With r2SCAN+rVV10, we obtain for a nanosheet of MoSTe (two layers, parallel, Te over a hollow) a computed band gap Eg of 0.0 eV.

Calculations on a nanosheet of NbS2 (two layers, turned 180°, S over Nb) with DFT (LDA) yield a computed band gap Eg of 0.0 eV.

With HSE06@PBE, we obtain for Y2AlGaN4 (space group P3m1) (1 + 1 superlattice) a computed band gap Eg of 2.3 eV.

Measurements on Mn3Sn (P63/mmc) find a band gap of 0 eV (a metal, no gap). With DFT-r2SCAN, we obtain for Mn3Sn (space group P63/mmc) a computed band gap Eg of 0.0 eV.

With DFT (LDA), we obtain for a nanosheet of Bi2Se3 (two layers, parallel, Se over Bi) a computed band gap Eg of 0.5 eV.

Calculations on Li4TeSeO6 (space group P1) (1 + 1 superlattice) with DFT-PBE yield a computed band gap Eg of 3.2 eV.

With LDA (VWN), we obtain for a nanosheet of WS2 (two layers, turned 180°, S over S) a computed band gap Eg of 1.6 eV.

With DFT-PBE, we obtain for PtNiGe2 (space group Pmc21) a computed band gap Eg of 0.0 eV.

Calculations on a nanosheet of Y2Te2Se with revPBE+D3(BJ)-ATM yield a computed band gap Eg of 0.8 eV.

Calculations on a nanosheet of ZrTe2 (two layers, turned 180°, Te over Te) with LDA (VWN) yield a computed band gap Eg of 0.0 eV.

With rev-vdW-DF2, we obtain for a nanosheet of GeBi2SeTe3 (two layers, turned 180°, Te over Se) a computed band gap Eg of 0.0 eV.

Calculations on a sheet of InS (two layers, turned 180°, S over In) with DFT-r2SCAN yield a computed band gap Eg of 1.9 eV.

Calculations on a nanosheet of InGaSeTe with rev-vdW-DF2 yield a computed band gap Eg of 0.4 eV.

Calculations on ScAlO3 (space group Cm) with mBJ yield a computed band gap Eg of 5.4 eV.

With DFT (LDA), we obtain for Sn2Ge2TeSSe2 (space group Pm) (2 + 2 superlattice) a computed band gap Eg of 0.2 eV.

Calculations on ordered CaTe0.5Se0.5 (space group P4/nmm) (2 + 2 superlattice) with DFT-PBE yield a computed band gap Eg of 1.5 eV.

With DFT-r2SCAN, we obtain for Pd3CoSe2Te2 (space group P3m1) a computed band gap Eg of 0.0 eV.

When Hf0.5Ti0.5O2 (orthorhombic, Pbcn) is measured, the optical gap is 3.42 eV (film, annealed, indirect allowed transition, XPS Hf:Ti 0.38:0.62, optical absorption). Calculations on ordered Hf0.5Ti0.5O2 (space group P21212) with DFT-PBEsol yield a computed band gap Eg of 2.7 eV.

When Cd0.5Zn0.5S0.5Se0.5 (wurtzite, P63mc) is measured, the band gap is 2.43 eV (film, 300 K, optical transmission). Calculations on CdZnSeS (space group R3m) with HSE06@PBE yield a computed band gap Eg of 1.5 eV.

Calculations on CsLuS2 (space group R-3m) with DFT-r2SCAN yield a computed band gap Eg of 2.4 eV.

Calculations on LiSc (space group P4/nmm) (2 + 2 superlattice) with DFT-PBEsol yield a computed band gap Eg of 0.0 eV.

Calculations on half-Heusler TiNiGe (space group F-43m) with DFT (LDA) yield a computed band gap Eg of 0.7 eV.

With WC, we obtain for V4C2AsP (space group P-6m2) (1 + 1 superlattice) a computed band gap Eg of 0.0 eV.

Experiment gives ThPS (P4/nmm) a band gap of 0 eV (metallic, no gap). Calculations on ThPS (space group P4/nmm) with WC yield a computed band gap Eg of 0.0 eV.